Crystal & Symmetry & Case & Method & Remark & Result & measured \\
\hline
NiCu3 & Pmmm & (110) surface, 6.2 Å film & DFT-PBE & - & surface formation energy 1.47 J m-2 & - \\
Ge & - & neutral Ge_i, 32-atom cell & DFT-PBEsol & doubtful & total spin moment ms of the cell 0.415 Bohr magnetons; largest on-site spin moment 0.090 Bohr magnetons & - \\
hexagonal MoTiC2 (11-20) & P-6m2, hexagonal & 3.6 Å film & DFT-PBE & - & E_vac − EF 3.99 eV & - \\
C38-type MnAlGe & - & neutral Va_Al, 24-atom cell & DFT-r2SCAN & - & mean density of states in a window of roughly ±0.4 eV centred on EF 0.408 states/eV per atom; spin polarization ratio near the Fermi energy 0.26 %; total spin moment ms of the cell 17.64 Bohr magnetons; largest on-site spin moment 2.432 Bohr magnetons & - \\
B3 AlP (110) & - & 9.7 Å film & DFT-PBE & doubtful: it includes the strain energy of another functional's geometry & surface formation energy 0.91 J m-2 & - \\
rock-salt GaN & Fm-3m, cubic & - & CHGNet 0.3.0 (machine-learned potential) & - & average volume per atom 9.8 Å³ per atom & GaN (P63mc): volume 11.52 Å³/atom (diffraction) \\
MgHfO3 & C2/m & - & DFT-PBEsol & - & electron effective mass m* 1.56 m_0 & - \\
tetragonal ordered K0.4Na0.6Cl & I4/mmm, tetragonal & - & DFT-PBEsol & - & Hill shear modulus 11.94 GPa; VRH Young's modulus 30.18 GPa; c11 35.38 GPa; c12 19.37 GPa; c13 8.24 GPa & - \\
cubic SbNa3 & Fm-3m & (110) surface, 10.7 Å film & r2SCAN+D3(BJ) & - & ionisation energy 3.36 eV & SbNa3 (P63/mmc): ionisation energy 3.1 eV (film, photoelectric threshold energy, photoemission threshold) \\
SiSn & Imm2 & Mg substituting for Si (site 2 of 3), 1 in 15 & DFT-r2SCAN & - & unit cell dimension a 4.269 Å; b lattice parameter 4.278 Å; cell length c 18.06 Å; doped-site bond distance d_avg, averaged over the 4 nearest neighbours 2.724 Å; change in cell volume per atom 1.598 % & - \\
NiSi & - & slab cut parallel to the (001) plane, about 14 Å thick & DFT-r2SCAN & - & E_vac − EF 4.49 eV & - \\
monoclinic ordered Zr0.5Ti0.5O2 (001) & P2_1, monoclinic & 10.3 Å film & MACE-MPA-0 (machine-learned potential) & - & surface formation energy 2.09 J m-2 & - \\
Bi3Se4 & R-3m & sheet, 2 layers & PBE+D3(BJ) & - & mean density of states in a window of roughly ±0.2 eV centred on EF 0.364 states/eV per atom & - \\
η-AuSn4 (001) & Ccce, orthorhombic & 9.8 Å film & DFT-r2SCAN & doubtful: it includes the strain energy of another functional's geometry & surface formation energy 0.46 J m-2 & - \\
SiGe & R-3m & neutral Ge vacancy, 52-atom cell, Ge-rich & SevenNet-0 (machine-learned potential) & - & E_form 2.20 eV & - \\
rhombohedral ScGa2AlO6 & R3, rhombohedral & - & SevenNet-l3i5 (machine-learned potential) & - & Hill shear modulus 84.32 GPa; VRH Young's modulus 220.5 GPa; c11 335.3 GPa; c12 155.9 GPa; c13 111.4 GPa; c33 298.6 GPa & - \\